AlB2-type MgB₂ (P6/mmm), under uniaxial strain of +1.6% in the [0001] direction, other dimensions fixed by PBE -> density of states within about 0.2 eV of the Fermi level 0.236 states/eV per atom, mean Fermi velocity 8.297 10⁵ m/s, Drude plasma energy (mean over directions) 6.956 eV, Drude plasma energy (in the basal plane) 7.192 eV, Drude plasma energy (along c) 6.460 eV, resistivity times mean free path, ρλ (mean over directions) 9.237 10⁻¹⁶ Ω m² [measured: MgB2 (P6/mmm): plasma energy = 6.3 eV (roughly, along c, from the spectral weight below 1.7 eV, at room temperature, by ellipsometry and reflectivity, on a single crystal); unstrained MgB2 (P6/mmm): plasma energy = 6.3 eV (in the basal plane, 295 K, ellipsometry and reflectivity)]
CaF2-type CoSi₂, -2% [001] uniaxial strain by RPBE -> density of states within about 0.2 eV of the Fermi level 0.356 states/eV per atom, mean Fermi velocity 7.233 10⁵ m/s, Drude plasma energy (mean over directions) 6.293 eV, Drude plasma energy (in the basal plane) 6.357 eV, Drude plasma energy (along c) 6.161 eV, resistivity times mean free path, ρλ (mean over directions) 9.390 10⁻¹⁶ Ω m² [measured: unstrained CoSi2 (Fm-3m): plasma energy = 5.8 eV (optical)]
auricupride (AuCu₃) by PBE -> density of states within about 0.2 eV of the Fermi level 0.273 states/eV per atom, mean Fermi velocity 8.583 10⁵ m/s
ZnSe (P6₃/mmc) by PBEsol (remark: doubtful) -> density of states within about 0.2 eV of the Fermi level 0.100 states/eV per atom